Calculated properties

Q: What does PBEsol give for TiO2 (space group P6_222)?
A: The static dielectric constant is 8.2.
Experiment gives TiO2 (rutile, P42/mnm) a static permittivity of 173 (single crystal, along the principal crystal axis).

Q: What does PBEsol give for wurtzite GaN (biaxial ε_∥ = +3%, (0001) plane)?
A: The static dielectric constant is 11.3.
In the lab, unstrained GaN (2H, P63mc) shows a static permittivity of 8.9.

Q: What does LDA give for ordered Hf0.5Zr0.5O2 (space group P4/mmm)?
A: The static dielectric constant is 35.5.
Measurements on Hf0.5Zr0.5O2 (alloy) find a static permittivity of 61 (10 nm film, 1 kHz, zero bias, oxygen-deficient (0.1 s ozone dose), mixed orthorhombic/tetragonal, small-signal capacitance).

Q: What does PBEsol give for ordered Ga0.5Al0.5N (space group P4/mmm) (+1.6% biaxial strain parallel to (001), zero out-of-plane strain)?
A: The static dielectric constant is 38.6.

Task: estimate the PBEsol result for 3C-SiC (space group F-43m) (biaxial ε_∥ = -1%, (001) plane).
Answer: static dielectric constant 10.3
As measured, unstrained SiC (3C, F-43m) has a static permittivity of 10.

Q: What does PBE+D3(BJ) give for GaSBr (space group Pmmn) (-3.6% strain along [010], no Poisson relaxation) (remark: doubtful)?
A: The static dielectric constant is 18.1.

Q: What does r²SCAN give for wurtzite AlN?
A: The static dielectric constant is 8.2.
Measurements on it find a static permittivity of 8.5 (2H).

Task: estimate the r²SCAN result for CdF2 (space group P4_2/mnm).
Answer: static dielectric constant 7.2
In experiments on CdF2 (Fm-3m), the static permittivity is 8.33 (300 K, at 0.1-10 MHz).

Task: estimate the PBE result for LiZnPS4 (space group I-4).
Answer: static dielectric constant 7.9

Task: estimate the PBE result for GaAl5N6 (space group P31m) (biaxial ε_∥ = +1%, (11-20) plane).
Answer: static dielectric constant 9.2

Task: estimate the PBEsol result for Ca2VN3 (space group C2/c) (under 6 GPa).
Answer: static dielectric constant 16.0

Q: What does PBEsol give for calcite-type ZnCO3 (under 15 GPa)?
A: The static dielectric constant is 9.0.
When ZnCO3 (R-3c) at ambient pressure is measured, the static permittivity is 9.58 (powder, coaxial line at 900 MHz).

Task: estimate the PBE result for willemite-II Si3N4 (+3% biaxial strain parallel to (111), zero out-of-plane strain).
Answer: static dielectric constant 9.8
Measurements on unstrained Si3N4 (phase not stated) find a static permittivity of 7.5 (300 K).

Task: estimate the PBE result for rock salt MgS (space group Fm-3m) (under 5 GPa).
Answer: static dielectric constant 13.1
In experiments on MgS (rock salt, Fm-3m) at ambient pressure, the static permittivity is 11.

Q: What does LDA give for Al5InSb6 (space group P31m) (biaxial ε_∥ = -2%, (0001) plane) (remark: doubtful)?
A: The static dielectric constant is 13.2.

Q: What does PBE give for ZrSiO4 (space group I4_1/amd) (-4.5% strain along [110], no Poisson relaxation)?
A: The static dielectric constant is 12.5.
Measurements on unstrained ZrSiO4 (tetragonal, I41/amd) find a static permittivity of 12.

Q: What does PBE give for ordered Ge0.5Si0.5O2 (space group I-4) (+2.25% biaxial strain parallel to (001), zero out-of-plane strain)?
A: The static dielectric constant is 4.5.

Task: estimate the PBE+D3(BJ) result for ordered W0.5Mo0.5SSe (space group P-6m2) (uniaxial strain ∥ [1-100]: +2%) (remark: doubtful).
Answer: static dielectric constant 13.4

Task: estimate the PBEsol result for Li4BN2Cl (space group P4/mmm).
Answer: static dielectric constant 5.2

Task: estimate the LDA result for w-BN (space group P6_3mc) (under 4 GPa).
Answer: static dielectric constant 6.6
As measured, BN (phase not stated) at ambient pressure has a static permittivity of 4.1 (298 K).

Task: estimate the PBEsol result for delafossite CuRhO2 (space group R-3m) (+3% biaxial strain in the (0001) plane, other dimensions held) (remark: doubtful).
Answer: static dielectric constant 13.6

Q: What does PBEsol give for ordered In0.5Al0.5N (space group P3m1) (lattice fixed to that of GaAlN2)?
A: The static dielectric constant is 8.9.

Task: estimate the LDA result for ordered Mg0.5Zn0.5Te (space group P-4m2).
Answer: static dielectric constant 9.6

Q: What does LDA give for B2 CsCl (under 1 GPa)?
A: The static dielectric constant is 6.8.
As measured, CsCl (Pm-3m) at ambient pressure has a static permittivity of 7.2 (table mostly at 300 K).

Task: estimate the PBEsol result for 3C-GeC (biaxial ε_∥ = -1%, (001) plane).
Answer: static dielectric constant 10.9

Q: What does PBE give for rhombohedral BaTiO3 (space group R3m) (-2% uniaxial strain along [0001])?
A: The static dielectric constant is 39.6.
Measurements on unstrained BaTiO3 (trigonal, R3m) find a static permittivity of 500 (173 to 203 K, approximate, below 1e8 Hz).

Task: estimate the LDA result for cubic SrTiO3 (uniaxial strain ∥ [111]: -1.2%).
Answer: static dielectric constant 588.5
In experiments on unstrained SrTiO3 (cubic, Pm-3m), the static permittivity is 300.

Q: What does PBEsol give for cubic ZnS?
A: The static dielectric constant is 8.9.
As measured, it has a static permittivity of 8.9 (300 K, oscillator fit to infrared reflectivity).

Q: What does PBE+D3(BJ) give for BiTeCl (space group P63mc) (+0.8% biaxial strain in the (0001) plane) (remark: doubtful)?
A: The static dielectric constant is 24.6.

Q: What does PBEsol give for ordered Al0.5Ga0.5BN2 (space group Amm2) (uniaxial strain ∥ [001]: -2%)?
A: The static dielectric constant is 10.5.

Q: What does r2SCAN+D3(BJ) give for In3AlGa2P6 (space group P31m) (biaxial ε_∥ = +2%, (0001) plane) (remark: doubtful)?
A: The static dielectric constant is 11.6.

Task: estimate the PBEsol result for TiSiO4 (space group F-43m).
Answer: static dielectric constant 4.9
Measurements on Ti0.5Si0.5O2 (alloy) find a static permittivity of 23 (sol-gel film calcined at 600 C, 0.5 kHz to 13 MHz, approximate).